DFT results

rocksalt MgS (Fm-3m) was studied in r2SCAN0, where its calculated band gap Eg equals 4.96 eV. rhombohedral AlGaO3 (R32) was studied in HSE06@PBE, where its calculated band gap Eg equals 5.86 eV. When AlGaO3 (alloy, R-3c) is measured, the band gap is 6.45 eV (film, XPS energy-loss onset). tetragonal LiOH (P4/nmm) ((001) in-plane biaxial strain of +2%) was studied in HSE06@PBE, where its calculated band gap Eg equals 6.15 eV. rhombohedral Ga2InAlS6 (R3) (+5.4% shear deformation between [0001] and [1-100]) was studied in GW (G0W0 from PBE) (remark: doubtful: the step to a band edge, which was taken from another method's bands, may not hold here), where its calculated band gap Eg equals 1.80 eV. LaYS3 (P3m1) was studied in GW (G0W0 from PBE), where its calculated band gap Eg equals 3.27 eV. Experiment gives LaYS3 (P21/m) a band gap of 2.0 eV (at an unstated temperature). trigonal CdSiAsF (P3m1) was studied in rev-vdW-DF2, where its calculated band gap Eg equals 0.00 eV. HfMoO5 (I4mm) was studied in DFT (PBEsol), where its calculated band gap Eg equals 0.91 eV. cubic AlLaO3 (+3% strain applied along the [110] axis) was studied in HSE06 hybrid DFT, where its calculated band gap Eg equals 4.47 eV. Experimentally, unstrained AlLaO3 (R-3c) has a band gap of 5.6 eV (single crystal, optical measurement). orthorhombic NbVO4 (Cmmm) was studied in PBE+rVV10L, where its calculated band gap Eg equals 0.00 eV. Within DFT (PBE), monoclinic Cd3Mg2STe4 (Cm) (-0.8% strain applied along the [010] axis) is found to have a calculated band gap Eg of 1.08 eV. rhombohedral In2Sc2LaN5 (R3m) was studied in DFT (PBE), where its calculated band gap Eg equals 0.93 eV. Within DFT (PBEsol), InSbSe2 (P3m1) (on the lattice of AuSbSe2) is found to have a calculated band gap Eg of 0.00 eV.